- Ag$_6$SiSO$_8$ (I4$_1$/amd, no. 141): DFT (r2SCAN) volume 14 Å³/atom [measured: volume = 13.75 Å³/atom (diffraction)]
- LaNiZn (P-62m): PET-OMat-S (machine-learned potential) volume 20 Å³/atom
- Na3LiH12Si8O24 (P1): DFT (r2SCAN) volume 11 Å³/atom
- Ag$_6$Au$_2$Al (Immm, no. 71): r²SCAN+SOC volume 17 Å³/atom
- Ca$_4$La$_3$YIr$_4$Zn$_4$ (C2, no. 5): hybrid DFT (HSE06) volume 25 Å³/atom
- RbLiSe (P4/nmm, no. 129): PET-MAD-S 1.6 (machine-learned potential) volume 27 Å³/atom
- Na$_2$HgF$_4$ (C2/m, no. 12): SevenNet-0 (machine-learned potential) volume 16 Å³/atom
- Ac$_2$La$_4$O$_8$IBr (I4/mmm, no. 139): DFT (r2SCAN) volume 21 Å³/atom